Computed values

* C7H10O5 (P21): r²SCAN+D3(BJ) d_min(O–first shell) 0.988 Å, first-shell O bond distance (max.) 1.474 Å
* wolframite-type FeNbO4, +1% biaxial strain in the (001) plane: r²SCAN mean atomic volume 11 Å^3/atom [expt.: unstrained FeNbO4 (P2/c): volume 10.82 Å³/atom (diffraction)]
* SrAg6As2 (P4/mmm), at 3 GPa: OFR2 calculated VBM–CBM gap 0.0 eV
* TiZrVTe6 (Cm), +1.6% biaxial strain in the (001) plane, other dimensions held: r²SCAN+rVV10 DOS within ~0.2 eV of EF 0.353 states/eV per atom, spin polarization near the Fermi level 40.09 %, highest spin moment of any atom 1.899 Bohr magnetons, strain energy per atom 3.354 meV/atom, direction-averaged in-plane stress σip (positive for tension) 1.130 GPa